Benchmark for orthorhombic GdMn2O5

### Density
| source | value | notes |
|---|---|---|
| r2SCAN+U | 6.43 g/cm³ | calculated |
| DFT (r2SCAN) | 6.49 g/cm³ | calculated |
| expt. | 6.46 g/cm³ | X-ray |

### Volume
| source | value | notes |
|---|---|---|
| r2SCAN+U | 11.2 Å³/atom | calculated |
| DFT (r2SCAN) | 11.09 Å³/atom | calculated |
| expt. | 11.14 Å³/atom | diffraction |